DFT (PBEsol) predicts that ordered CuIn₀.₇₅Ga₀.₂₅O₂ (P3̄m1) (remark: doubtful) has an orientationally averaged effective hole mass (harmonic average) of 2.758 m_e. AM05 predicts that Cl₆CsInPb (P312) has an atomic volume of 37.7 A^3/atom. rSCAN predicts that AlLaPd₂ (R3̄m) has an atomic volume of 20.9 A^3/atom. DFT (PBEsol) predicts that cubic SnTe (-0.75% [001] uniaxial strain) has a volumetric mass density of 6.641 g/cc, a mean nearest-neighbour distance of 3.119 Å, a shortest center-to-vertex distance in the Te coordination polyhedron of 3.119 Å, a maximum first-shell bond length around tellurium of 3.142 Å and an average transverse strain of 0.002 %. In experiments on unstrained SnTe (Fm-3m), the density is 6.5 g/cm³. r2SCAN meta-GGA gives In3Ga2As5 (R3m) (remark: without LO-TO splitting) a top zone-centre optical mode of 263 1/cm. Measurements on In0.6Ga0.4As (alloy, F-43m) find a highest zone-centre phonon of 255 cm⁻¹ (far-infrared reflectivity). rVV10 predicts that S₂Se₄Ti₃ (P3m1) has an atomic volume of 21.5 A^3/atom. PET-OMat-S (machine-learned potential) gives Pd₅Sn (C2/m) (ε_biax = -3% in the (010) plane) (remark: without LO-TO splitting) a top zone-centre optical mode of 215 1/cm. HSE06 hybrid DFT predicts that PtS₇SeSn₃ (R3m) has a calculated direct band gap of 1.649 eV. RPA@r²SCAN gives Hf2NiAg (Fm-3m) a heat of formation of -0.04 eV/atom. r2SCAN meta-GGA gives AsCaLaTe (R3m) (cell parameters taken from CaLaAsSe) (remark: without LO-TO splitting) a top zone-centre optical mode of 231 1/cm. vdW-DF2 predicts that ordered MgS₀.₂₅Se₀.₇₅ (Pm3̄m) (-1.5% [001] uniaxial strain) has an atomic volume of 21.0 A^3/atom. r²SCAN+rVV10 predicts that Ca₃Fe₂O₉Pb (P3̄m1) has a magnetization M of 0.40 μB/atom.